DFT results

crystal & symmetry & system & measured & theory & remark & result \\
\hline
Al2 As1 Ga1 N2 & #156 & (10-10) biaxial strain, ε = +1.5% & - & DFT-PBEsol & - & V/N 14.2 Å³ per atom \\
YSc2InN & P4/mmm & - & - & mBEEF & - & density of states N(E) averaged over approximately EF ± 0.2 eV 0.485 states/eV per atom \\
antifluorite Mg2Ge & Fm-3m & - & shear modulus 46.9 GPa (single crystal, isotropic average of measured single-crystal elastic constants), C11 118 GPa (single crystal, 298 K, adiabatic), C12 23 GPa (sound velocities), C44 47 GPa (single crystal, 298 K, adiabatic) & SevenNet-0 (machine-learned potential) & - & G_Hill 20.10 GPa; Young's modulus (Voigt–Reuss–Hill average) 52.88 GPa; second-order elastic constant C11 76.39 GPa; second-order elastic constant C12 33.46 GPa; second-order elastic constant C44 19.24 GPa; Poisson's ratio (Voigt–Reuss–Hill average) 0.316 \\
C₁₀H₂I₂O₂S₂ & #14 & under an applied pressure of 3 GPa & - & MS-PBEl & - & hole effective mass (harmonic mean over directions) 1.278 mₑ \\
SrPd₂SnP (strontium palladium tin phosphide) & #107 & - & - & DFT-r2SCAN & - & formation energy per atom -0.80 eV per atom \\
S1 Se1 Zn2 & #8 & - & - & r2SCAN+D4 & doubtful: it includes the strain energy of another functional's geometry & energy relative to the Pm ordering 1.764 meV/atom \\
La₃Cu₃Sb₄ (lanthanum copper antimonide) & #220 & (110) biaxial strain, ε = -0.75% & - & DFT-HSE06 & - & E_onset (α = 10 μm⁻¹) 1.393 eV; R(589 nm) 52.93 %; n at 589 nm 4.486; k (589 nm) 2.833; n at 193 nm 1.217; k (193 nm) 2.287 \\
Ge4OF6 & R3 & - & - & DFT-HSE06 & - & calculated minimum direct band gap 5.264 eV \\
NbRu2Li & Fm-3m & - & - & RPA@r2SCAN & doubtful: it includes the strain energy of another functional's geometry & formation energy per atom -0.06 eV per atom \\
YPdAl5 & P4/mmm & - & - & PET-OMAD-S (machine-learned potential) & - & V/N 18.0 Å³ per atom \\
V3InN & Pm-3m & - & - & DFT-r2SCAN & - & R(589 nm) 58.46 %; n at 589 nm 3.585; k (589 nm) 3.674; n at 193 nm 1.599; k (193 nm) 2.868 \\
CdTiN₂ (cadmium titanium nitride) & #156 & - & - & rVV10 & - & hole effective mass (harmonic mean over directions) 0.382 mₑ \\